Simulation summary

| compound | space group | system | method | result | experimental value |
|---|---|---|---|---|---|
| YIn2GaO6 | P-6m2, no. 187 | - | PBE | E_form -1.99 eV atom⁻¹ | - |
| wurtzite BP | P63mc, no. 186 | at p = 7.5 GPa | PET-MAD-S 1.6 (machine-learned potential) | cell volume per atom 11.2 Å3/atom | BP (F-43m) at ambient pressure: volume 11.68 Å³/atom (diffraction) |